DFT results

| Compound | Space group | Case | Theory | Result | experiment |
|---|---|---|---|---|---|
| Au3Mg2O6Pa | C2/m | - | HSE06 | calculated lowest direct bandgap 2.96 eV | - |
| MgMoO3 | P-1 | - | r2SCAN | highest magnetic moment on any atom 0.23 μB; spontaneous magnetization 0.00 T; energy advantage of parallel spin alignment over the best alternative arrangement -106 meV per magnetic atom | - |
| AlS2Tl | C2/m | - | HSE06 | atomic volume 27.7 Å3/atom | - |
| CaMg2Pt | Cmcm | - | r2SCAN | net spin moment 0.00 μB per atom | - |
| BaHP | P2_1/m | - | r2SCAN+rVV10 | E_f -0.92 eV per atom | - |
| Ge2S2SeTe | P1 | - | r2SCAN+rVV10 | calculated Eg 1.56 eV | - |
| HfSSi | P4/nmm | - | HSE06 | calculated Eg 0.00 eV | band gap 0 eV (PbFCl-type tetragonal, metallic, no gap) |
| CLaMo2Si2 | P4/mmm | - | r2SCAN | atomic volume 16.4 Å3/atom | - |
| CdP2S6Sn | P-31c | - | r2SCAN | atomic volume 24.5 Å3/atom | - |
| Ba2P2Zn | Ibam | - | DD-RSH-CAM with spin-orbit coupling | calculated minimum direct energy gap less the fundamental gap with the dielectric-dependent range-separated hybrid DD-RSH-CAM 0.14 eV | - |
| Se4SiZn2 | I-4 | - | r2SCAN+rVV10 | net spin moment 0.00 μB per atom | - |
| BiF4K | P4/mmm | - | r2SCAN | ρ_calc 5.48 g/cc; E_compound − E_competing phases 23 meV atom⁻¹; E_coh per atom 3.86 eV per atom | - |
| Zr4N5 | C2/m | - | r2SCAN | atomic volume 13.2 Å3/atom | - |
| Si: silicon with 3 As added and 2 Si removed, in charge state +2, structure e4be3a | - | - | PBEsol | energy change from the start -0.89 eV | - |
| TiN(001) + 3 Al − 1 N (structure 376465) | - | - | PBEsol | energy change from the start 1.68 eV | - |
| BeTe | F-43m | (110) surface | HSE06, with the vacuum from r2SCAN+rVV10 | ionization potential from the HSE06 hybrid functional 5.66 eV; electron affinity (EA) from the HSE06 hybrid functional 2.99 eV | - |